Simulation summary

| compound | symmetry | case | method | remark | result | measured |
|---|---|---|---|---|---|---|
| InGa3As4 | P3m1 | neutral vacancy on the Ga sublattice (site 2 of 3), calculated in a cell of 32 atoms | r²SCAN | - | calculated widest gap near the Fermi level 0.328 eV; calculated gap between filled and empty levels 0.000 eV | In0.25Ga0.75As (alloy, F-43m): band gap = 1.18 eV (film, strained on GaAs, optical measurement) |
| SnSTe | C2 | - | HSE | - | calculated widest gap near the Fermi level 1.927 eV; calculated gap between filled and empty levels 1.927 eV | - |
| Sr3CaIrO6 | R-3c | F replacing O, site fraction 1/24 | MS0 | doubtful: the cells may differ in a second way, such as a distortion that only some of them made, so their differences needn't come from the stated change | calculated widest gap near the Fermi level 2.155 eV; calculated gap between filled and empty levels 0.032 eV | - |
| BaH2SiP4O14 | P-1 | - | DD-r2SCANH | - | calculated widest gap near the Fermi level 10.30 eV; calculated gap between filled and empty levels 10.30 eV | - |
| HgZnSe2 | P1 | neutral Zn antisite on the Hg site (site 1 of 2), calculated in a cell of 32 atoms | r²SCAN | - | calculated widest gap near the Fermi level 0.471 eV; calculated gap between filled and empty levels 0.471 eV | - |
| Ag2CdSiS4 | Pmn21 | Mg substituting for Cd, 1 in 4 | HISS | - | calculated widest gap near the Fermi level 2.877 eV; calculated gap between filled and empty levels 2.877 eV | undoped Ag2CdSiS4 (Pmn21): band gap = 2.56 eV (powder, diffuse reflectance) |
| cotunnite hafnia | - | - | HSE | - | calculated widest gap near the Fermi level 4.912 eV; calculated gap between filled and empty levels 4.912 eV | HfO2 (phase not stated): band gap = 5.55 eV |
| BaCaHf2O6 | Imm2 | Cl replacing O (site 2 of 3), site fraction 1/18 | LDA | - | calculated widest gap near the Fermi level 3.741 eV; calculated gap between filled and empty levels 0.000 eV | - |
| FrAg2CuSe2 | C2/m | neutral vacancy on the Fr sublattice, calculated in a cell of 24 atoms | HSE | - | calculated widest gap near the Fermi level 2.792 eV; calculated gap between filled and empty levels 0.000 eV | - |
| orthorhombic lanthanum tantalate | - | Ba replacing La, site fraction 1/4 | DD-r2SCANH | - | calculated widest gap near the Fermi level 3.414 eV; calculated gap between filled and empty levels 2.170 eV; net spin moment of the cell 1 μB; largest spin moment on one atom 0.672 μB | - |
| beta-NaFeO2-type magnesium silicon nitride | - | Mo replacing Mg, site fraction 1/8 | DD-PBE0 | doubtful | calculated widest gap near the Fermi level 2.601 eV | undoped MgSiN2 (Pna21): band gap = 5.6 eV (X-ray emission and absorption) |
| 4H-silicon carbide | - | Zn replacing Si (site 2 of 2), site fraction 1/16 | B1WC | doubtful: the moment doesn't fit the electron count, so bands are partly filled on this k-mesh | calculated widest gap near the Fermi level 1.499 eV; calculated gap between filled and empty levels 0.000 eV; net spin moment of the cell 1 μB; largest spin moment on one atom 0.135 μB | undoped SiC (4H, P63mc): band gap = 3.26 eV (below 5 K) |